First-principles data

At the r2SCAN level, B2 Mg1 Rh2 (#139) (fixed MgCo₂B₂ cell) shows a phonon resistivity ρ_ph perpendicular to c at T = 300 K of 6.382 μΩ·cm, a phonon contribution to the c-axis resistivity at 300 K of 13.66 μΩ·cm, a λ_e-ph of 0.182 and an electron mean free path (EMFP) at 300 K of 23.03 nm.

According to HSE06, AlB2-type ZrB2 (P6/mmm) has a V/N of 10.2 A^3/atom. Measurements on it find a volume of 10.18 Å³/atom (diffraction).